Calculated properties

r2SCAN meta-GGA run on CuInSiO4 in I212121, at 3 GPa finished: a-axis lattice constant = 5.979 Å, b lattice parameter = 6.971 Å, unit-cell parameter c = 7.724 Å, ρ_calc = 5.580 g/cc, mean NN distance = 1.752 Å, shortest bond length from Si to its first coordination sphere = 1.631 Å
DFT (PBE) run on Au4Al5Sn3 in P-42m, No. 111 finished: ρ_calc = 8.334 g/cc, mean NN distance = 2.689 Å, a-axis lattice constant = 6.351 Å, unit-cell parameter c = 6.317 Å, mean first-shell distance ⟨R⟩ for the Sn site = 2.985 Å
DFT (PBE) run on Ta in Im-3m, No. 229 finished: average DOS within approximately ±0.2 eV of the Fermi level = 1.353 states/eV per atom, average vF = 5.852 10⁵ m/s
PBE+D3(BJ) run on NiPS3 in C2/m, No. 12 finished: mh* (harmonic average over directions) = 0.755 m_0, highest spin moment of any atom = 1.079 μB; vs measured: ordered moment 1.05 μB (monoclinic layered honeycomb, for Ni, quoted from earlier experiment)
DFT (PBEsol) run on CdSnO3 in C2/m, No. 12 finished: atomic volume = 14.0 A^3/atom
DFT (PBEsol) run on Cu2HgSnS4 in I-42m, No. 121 finished: calculated Eg = 0.00 eV; vs measured: band gap 0.83 eV (powder, UV/Vis/NIR diffuse reflectance)
DFT (PBE) run on ZrVSi2 in Pmn21 (remark: doubtful: it includes the strain energy of another functional's geometry) finished: formation energy from the elements = -0.62 eV per atom
r2SCAN meta-GGA run on TaNbO5 in Pmm2, No. 25 finished: atomic volume = 13.9 A^3/atom
DFT (PBEsol) run on baddeleyite-type HfO2, biaxially strained by +3% in the (100) plane finished: mh* (harmonic average over directions) = 0.965 m_0
PET-OMat-S (machine-learned potential) run on CaCrO4 in I41/amd, -1.5% biaxial strain in the (001) plane finished: atomic volume = 13.9 A^3/atom; vs measured: unstrained CaCrO4 (I41/amd): volume 13.89 Å³/atom (diffraction)
r2SCAN+rVV10 run on ScBi2TiO6 in R3, -1.5% biaxial strain in the (0001) plane (remark: doubtful) finished: average DOS within approximately ±0.2 eV of the Fermi level = 0.294 states/eV per atom
Stillinger-Weber (force field) run on ordered Zn0.5Hg0.5S0.5Se0.5 in Pmm2, No. 25, biaxially strained by +3% in the (001) plane finished: atomic volume = 24.5 A^3/atom
HSEsol run on BiSbTe3, nanosheet (remark: doubtful) finished: electron affinity = 4.38 eV
vdW-DF-C09 run on Ni3Si in Pm-3m, No. 221 finished: atomic volume = 10.4 A^3/atom
DFT (PBE) run on LiScF4 in R-3m, No. 166 finished: atomic volume = 11.4 A^3/atom
GLLB-SC run on w-BN in P6_3mc, No. 186, biaxially strained by +1.6% in the (11-20) plane finished: average electron effective mass = 0.43 m_0
LDA (VWN) run on CdCePd in P-62m finished: average DOS within approximately ±0.2 eV of the Fermi level = 2.759 states/eV per atom, DOS spin polarization near EF = 57.35 %, highest spin moment of any atom = 0.510 μB
BLYP run on W2MoO9 in P-3m1, No. 164 finished: formation energy from the elements = -2.23 eV per atom
MACE-MPA-0 (machine-learned potential) run on ScZnAlC2 in P-4m2, No. 115 finished: atomic volume = 13.5 A^3/atom
PET-OMat-S+D3(BJ) (machine-learned potential) run on B3P2As in Imm2, No. 44 finished: atomic volume = 12.1 A^3/atom
RPBE run on In2NSb in P-4m2 finished: average vF = 5.149 10⁵ m/s
PBE+D3(BJ) run on wurtzite AlN in P6_3mc, No. 186 finished: atomic volume = 10.5 A^3/atom; vs measured: volume 10.43 Å³/atom (diffraction)
AM05 run on Zn4HfSnO8 in P2/m, No. 10 finished: calculated smallest valence-to-conduction band gap at the same k-point = 1.523 eV
rev-vdW-DF2 run on ReSSe in R3m, on the lattice of HfSSe finished: calculated Eg = 0.00 eV; vs measured: unstrained ReSSe (alloy, P-1): optical gap 1.39 eV (exciton peak in optical absorption)